First-principles data

With Stillinger-Weber (force field), we obtain for ordered Cd0.6Hg0.4S [Imm2, #44] (+0.75% biaxial strain in the (001) plane) a mean atomic volume of 25.2 Å³/atom.
With HSE06, we obtain for BaPbAl4Se4Te4 [C222] a mean atomic volume of 31.3 Å³/atom.
With PBEsol, we obtain for Ge3Si2C [Cm, #8] (+2% biaxial strain in the (001) plane) a mean atomic volume of 18.0 Å³/atom.
With LDA, we obtain for FeSnAl [I4mm, #107] a mean atomic volume of 14.7 Å³/atom.
Calculations on fcc Ar [Fm-3m, #225] with r2SCAN+D3(BJ) (remark: doubtful: two programs disagree under rVV10) yield a mean atomic volume of 37.2 Å³/atom.
Calculations on Cr2NiCu [P4/mmm, #123] with LDA yield a mean atomic volume of 10.6 Å³/atom.
With r2SCAN+D3(BJ), we obtain for naphthalene (C10H8) (at 1.5 GPa) a mean atomic volume of 8.3 Å³/atom. In the lab, C10H8 (P21/c) at ambient pressure shows a volume of 10.22 Å³/atom (173 K, diffraction).
Calculations on NbPt [Pm-3m, #221] with PBEsol yield a mean atomic volume of 16.5 Å³/atom.
With r2SCAN, we obtain for TaRh5 [Cmmm] (+1% biaxial strain in the (010) plane) a mean atomic volume of 14.4 Å³/atom.
With PBEsol, we obtain for ordered In0.5Ga0.5As [Cmmm, #65] a mean atomic volume of 20.2 Å³/atom.
Calculations on ordered Mg0.125Zn0.875O [Cm, #8] with r2SCAN yield a mean atomic volume of 11.9 Å³/atom.
Calculations on YTaPb [P4/nmm, #129] with AM05 yield a mean atomic volume of 23.7 Å³/atom.
Calculations on Au2LiSb [P4/mmm, #123] with r2SCAN yield a mean atomic volume of 18.8 Å³/atom.
Calculations on La2Fe2CoPtB4 [C222, #21] (+1.5% uniaxial strain along [001]) with HSE06 yield a mean atomic volume of 14.1 Å³/atom.
Calculations on ZrMo2O8 [C2/m] (-0.8% uniaxial strain along [001]) with r2SCAN+D3(BJ) yield a mean atomic volume of 14.4 Å³/atom. Experiment gives unstrained ZrMo2O8 (C2/c) a volume of 13.00 Å³/atom (diffraction).
With PBEsol, we obtain for TiPdNiAl [P-6m2, #187] (+2% biaxial strain in the (10-10) plane) a mean atomic volume of 14.6 Å³/atom.
With MACE-MPA-0 (machine-learned potential), we obtain for MgMnSe2 [P4/mmm, #123] (at 5 GPa) (remark: not the ground state) a mean atomic volume of 19.1 Å³/atom.
Calculations on CoNiC2 [Pm, #6] with MS-B86bl yield a mean atomic volume of 7.9 Å³/atom.
With AM05, we obtain for antifluorite K2SnCl6 a mean atomic volume of 29.7 Å³/atom. Experiment gives it a volume of 27.64 Å³/atom (diffraction).
Calculations on MoCrPt6 [P4/mmm] (+1% biaxial strain in the (100) plane) with PBEsol yield a mean atomic volume of 14.9 Å³/atom.
With r2SCAN+D3(BJ), we obtain for In5Ga3Te4Se4 [P3m1, #156] (-0.5% biaxial strain in the (0001) plane) a mean atomic volume of 30.5 Å³/atom.
With r2SCAN, we obtain for Ni6ZnIn [P-6m2, #187] (spins ferromagnetic) a mean atomic volume of 11.9 Å³/atom.
Calculations on AsSbSeTe2 [C2, #5] with TPSS yield a mean atomic volume of 31.4 Å³/atom.
With PBEsol, we obtain for CaMgAg3AuIn2 [R-3m, #166] a mean atomic volume of 19.7 Å³/atom.
Calculations on Zr5TaSi4 [P4/m] (+1.2% biaxial strain in the (001) plane) with r2SCAN yield a mean atomic volume of 18.4 Å³/atom.
Calculations on RuO4 [C2/c, #15] (-0.75% uniaxial strain along [100]) with MACE-MPA-0+D3(BJ) (machine-learned potential) yield a mean atomic volume of 15.4 Å³/atom.
Calculations on MnMo7 [P4/mmm, #123] (+0.8% biaxial strain in the (100) plane) with SevenNet-l3i5 (machine-learned potential) yield a mean atomic volume of 15.6 Å³/atom.
With r2SCAN, we obtain for Sr2ZrPt3Sb4 [P-4m2, #115] a mean atomic volume of 24.4 Å³/atom.
Calculations on Cs2MoI3Br3 [P-3m1] (+2% biaxial strain in the (0001) plane) with PBEsol yield a mean atomic volume of 38.1 Å³/atom.
With HSE06, we obtain for Rb2K2ZnP2 [R-3m, #166] a mean atomic volume of 36.8 Å³/atom.
With BEEF-vdW, we obtain for Pd3Ni2AgIn2 [R3m, #160] a mean atomic volume of 16.2 Å³/atom.
With SevenNet-0 (machine-learned potential), we obtain for CrMoN2 [P4/mmm, #123] (at 6 GPa) a mean atomic volume of 9.6 Å³/atom.